Simulation summary

Li2Mn2(SO4)3 (space group #82); r²SCAN+U; volume 14.2 Å³ per atom
Ni2CuZn (space group #119); DFT-r2SCAN; volume 11.2 Å³ per atom
NaEuTi2O6 (space group R3); DFT-r2SCAN; volume 12.1 Å³ per atom
Ba3La4O9 (space group #146); DFT-r2SCAN; volume 19.8 Å³ per atom
Li15Gd2Cu3 (space group #123); r²SCAN+rVV10; volume 19.9 Å³ per atom
MnSbF8 (space group #12); r²SCAN+U+rVV10; volume 12.7 Å³ per atom
Mn2CoNi (space group #225); DFT-r2SCAN; volume 12.0 Å³ per atom
Ta7Ni6Os3B2 (space group #38); DFT-PBE; volume 13.5 Å³ per atom
NaTiO(AsO4) (space group #67); DFT-r2SCAN; volume 14.1 Å³ per atom
ScW2O6 (space group #7); r²SCAN+U; volume 11.7 Å³ per atom
SmInF6 (space group #74); DFT-PBE; volume 25.5 Å³ per atom
(N2S3)(AsF6)2 (space group P1); r²SCAN+D4; volume 14.1 Å³ per atom
half-Heusler LiZnAs (space group #216); DFT-PBE; volume 17.7 Å³ per atom
CsCl-type YMg; DFT-r2SCAN; volume 27.8 Å³ per atom [experiment: volume = 27.65 Å³/atom (diffraction)]
Yb2ScSi2 (space group #127); DFT-r2SCAN; volume 22.2 Å³ per atom
Sc2Pt2SnTe (space group #122); DFT-PBE; volume 22.1 Å³ per atom
YAs2P3 (space group #11); DFT-r2SCAN; volume 22.1 Å³ per atom
Cs3Zn4Sb5O18 (space group #2); r²SCAN+rVV10; volume 15.5 Å³ per atom
pyrite-type GeO2; DFT-HSE06; volume 8.6 Å³ per atom [experiment: GeO2 (P42/mnm): volume = 9.21 Å³/atom (diffraction)]
Au2WSe4 (space group #121); HSE06+D3; volume 24.4 Å³ per atom
Zr3Fe3Ga2Si (space group P-62m), no spin; DFT-PBE; volume 15.4 Å³ per atom
Cs2MnCrO4 (space group C2221); DFT-PBE; volume 19.4 Å³ per atom
GdSbTe (space group #129); DFT-r2SCAN; volume 28.8 Å³ per atom
ScTc (space group #51); DFT-r2SCAN; volume 17.1 Å³ per atom